Simulation summary

Compound	Symmetry	System	experiment	Method	Remark	Result
CuInBr4	R-3m	-	-	PBEsol	-	atomic volume 26.5 A^3/atom
HfTa2C2Si	P3m1	-	-	LDA	-	DOS near EF (about ±0.2 eV) 0.419 states/eV per atom
Mg2AuGe	F-43m	on the lattice of Mg2CuGe	-	PBE	-	DOS near EF (about ±0.2 eV) 0.497 states/eV per atom; Fermi-surface average of vF 8.144 10⁵ m/s
TiO2	Fd-3m	-	TiO2 (P42/mnm): volume = 10.39 Å³/atom (300 K, diffraction)	MACE-MPA-0 (machine-learned potential)	-	atomic volume 24.9 A^3/atom
ZrO2	I4/m	-	ZrO2 (P21/c): volume = 11.72 Å³/atom (diffraction)	SevenNet-0 (machine-learned potential)	-	atomic volume 15.3 A^3/atom
Pb2TiSnO6	P4/mmm	-	-	PBEsol	-	minimum optical phonon frequency ω_min at the Γ point (imaginary modes negative) -175.7 1/cm
ZnHgSeTe	P3m1	-	-	PBEsol	-	elastic modulus C44 15.09 GPa; VRH Poisson's ratio 0.340; longitudinal wave velocity of the polycrystalline aggregate 3.291 km s⁻¹; polycrystalline transverse sound velocity 1.619 km s⁻¹; Debye temperature from elastic constants 177.4 K
Pd4PbSi	Pmmn	lattice parameters set to Pd4GeSi values	-	WC	-	DOS near EF (about ±0.4 eV) 0.412 states/eV per atom
LaScO3	P3m1	-	-	MACE-MPA-0+D3(BJ) (machine-learned potential)	without LO-TO splitting	highest-frequency Γ mode without LO–TO splitting 566 1/cm
Lu2CoTiO6	Fm-3m	-	-	rev-vdW-DF2+U	-	net spin moment 0.09 μB per atom
B2 YZn	-	-	bulk modulus = 62 GPa	MACE-MPA-0 (machine-learned potential)	-	K0 57 GPa
Tl3Ge	P63/mmc	-	-	r2SCAN	doubtful	DOS near EF (about ±0.2 eV) 0.539 states/eV per atom
HfZr2Se6	Immm	-	-	MACE-MPA-0 (machine-learned potential)	-	minimum optical phonon frequency ω_min at the Γ point (imaginary modes negative) 55.54 1/cm
Al5P3As2	R3m	-	-	PBE	-	static dielectric constant 10.8
Mn2AgZn	P4/mmm	-	-	PET-OMat-S (machine-learned potential)	not the ground state	K0 86 GPa
B2NP	P3m1	-	-	SevenNet-0 (machine-learned potential)	doubtful: it includes the strain energy of another functional's geometry	formation enthalpy -0.25 eV/atom
ZrVN2	P4/mmm	-	-	r2SCAN	doubtful	formation enthalpy -1.57 eV/atom
Hg2Mn3O8	C2/m	-	-	CHGNet 0.3.0 (machine-learned potential)	-	Hill shear modulus 22.89 GPa; VRH Young's modulus 62.49 GPa; VRH Poisson's ratio 0.365; longitudinal wave velocity of the polycrystalline aggregate 3.897 km s⁻¹; polycrystalline transverse sound velocity 1.797 km s⁻¹; Debye temperature from elastic constants 259.7 K
Hf2Zr3N5	C2/m	-	-	PET-OMat-S (machine-learned potential)	-	Hill shear modulus 131.8 GPa; VRH Young's modulus 334.6 GPa; VRH Poisson's ratio 0.270; longitudinal wave velocity of the polycrystalline aggregate 6.551 km s⁻¹; polycrystalline transverse sound velocity 3.678 km s⁻¹; Debye temperature from elastic constants 533.1 K
Li4BaN2	I41/amd	+0.5% (110) biaxial strain	-	PBE+D3(BJ)	-	conduction-band effective mass 0.30 m_0
Sn3Ge3N8	P-6	-	-	PBEsol	-	atomic volume 14.2 A^3/atom
Cd2ZnS2Se	Imm2	-	-	TASK	-	hole conductivity effective mass (directional harmonic mean) 0.403 m_0
SrSnO2	Cmc21	-	-	PBE	doubtful: it includes the strain energy of another functional's geometry	formation enthalpy -1.89 eV/atom
Ti3Nb2VN6	Amm2	-	-	PBE	-	formation enthalpy -1.33 eV/atom